Calculated properties

According to DD-r²SCANH with spin-orbit coupling, double perovskite Ba₂CaTeO₆ has a theoretical band gap of 6.64 eV.

According to Boltzmann equation in r²SCAN, triclinic NiV₂O₆ (remark: without scattering by spins) has a ratio of the lattice thermal conductivity in r2SCAN at 300 K in the best direction to that in the worst of 1.4, a lattice thermal conductivity in r2SCAN at 300 K in the worst direction of 5.12 W/(m K) and a mean lattice thermal conductivity at 300 K by the Boltzmann equation in r2SCAN of 6.27 W/(m K).

At the hybrid DFT (HSE06) level, Cu₂ZnGeSe₂S₂ (space group C2) shows a volume of 20.4 Å³ per atom.

At the DFT (r2SCAN) level, SrPrIr₄ (space group F-43m) (remark: 4f moments left out) shows a magnetic moment of 0.00 μB per atom.

When BaSe (Fm-3m) is measured, the volume is 35.94 Å³/atom (diffraction). At the r²SCAN+rVV10 level, rocksalt BaSe (space group Fm-3m) shows a volume of 36.1 Å³ per atom.

According to r²SCAN, Reuss's bound at 300 K, ordered Mg₀.₂₅Zn₀.₇₅O (space group Cm) has a Reuss bulk modulus at 300 K by r2SCAN of 138.7 GPa.

At the hybrid DFT (HSE06) level, MgGa₂SiN₄ (space group I-42m) shows a theoretical least direct gap of 4.38 eV, a density of 4.71 g/cm³ and an energy above competing phases of 30 meV/atom.

At the derived from AMSET without the carriers' screening of phonons (r²SCAN's bands fitted to HSE06's, with spin-orbit coupling), and from the phonons' Boltzmann equation (r²SCAN) level, Mg2Cd3TeS4 (space group I-4m2) shows a peak figure of merit with electrons at 900 K for the lattice scaled from 300 K of 0.24.

According to DFT (r2SCAN), the (02-21) facet of Sc₂RuZn₃ (space group R-3m) has a surface energy of 1.52 J/m².

According to Boltzmann equation in PET-MAD, on a structure that the potential relaxed and DFT didn't, ordered AgGa₀.₅Al₀.₅O₂ (space group P-3m1) (temperature: 300) has a mean lattice thermal conductivity at 300 K by the Boltzmann equation in a learned potential of 29.56 W/(m K), a lattice thermal conductivity in its best direction at 300 K by the Boltzmann equation in a learned potential of 30.37 W/(m K), a lattice thermal conductivity in its worst direction at 300 K by the Boltzmann equation in a learned potential of 27.94 W/(m K), a ratio of the best direction's lattice thermal conductivity to the worst's at 300 K by the Boltzmann equation in a learned potential of 1.09, a mean lattice thermal conductivity with one isotope of each element at 300 K by the Boltzmann equation in a learned potential of 30.12 W/(m K) and a mean width of the phonons, as a share of their frequency, at 300 K by the Boltzmann equation in a learned potential of 1.23 %.

At the DFT (r2SCAN) level, FeIr₅Al₆ (space group Cmmm) shows a formation energy of -0.93 eV per atom.

According to DFT (r2SCAN), the (112) surface of Ho2Ni2Al (space group Immm) (no spin) has a work function of 3.60 eV.

At the hybrid DFT (HSE06) level, CdZn2S3 (space group Cc) (temperature: 300) shows a lattice thermal conductivity in its best direction at 300 K by the Boltzmann equation in HSE06 of 12.91 W/(m K), a mean lattice thermal conductivity with one isotope of each element at 300 K by the Boltzmann equation in HSE06 of 12.50 W/(m K), a share of the heat-carrying phonons' scattering that is by four-phonon collisions at 300 K by the Boltzmann equation in HSE06 of 15.9 %, a free path beyond which half of the heat is carried at 300 K by the Boltzmann equation in HSE06 of 253.1 nm, a lattice thermal conductivity along a at 300 K by the Boltzmann equation in HSE06 of 12.80 W/(m K) and a lattice thermal conductivity along b at 300 K by the Boltzmann equation in HSE06 of 11.29 W/(m K).

According to G0W0 from r²SCAN, Sr(OH)I (space group Pnma) has an electrons' onset of fast impact ionisation by G0W0 of 9.14 eV, a theoretical band gap by G0W0, as the ionisation rates use it of 6.08 eV, a holes' onset of fast impact ionisation by G0W0 of 11.1 eV and a lifetime of electrons 15 eV above the conduction bottom by G0W0 of 0.80 fs.

According to r²SCAN+rVV10, K₃Cu₃Nb₂Se₈ (space group C2/c) has a magnetic moment of 0.00 μB per atom.

According to ensemble Monte Carlo (on r²SCAN's valleys corrected by HSE06, with an input set by hand), kesterite Ag₂ZnSiSe₄ (bands: hse06, direction: fastest, kelvin: 300, field: 100, length: 50, height: 0.65) (remark: with an input chosen by hand) has a maximum drift velocity of electrons of 1.61 10⁷ cm/s, a field at which electrons reach 90% of their maximum velocity of 19 kV/cm, a field at the electrons' peak velocity of 26 kV/cm, a fall of the electrons' velocity between the field of its maximum and twice that field of 34 %, a drift velocity of electrons at 100 kV/cm of 0.69 10⁷ cm/s and a mean energy of electrons at 100 kV/cm of 0.616 eV.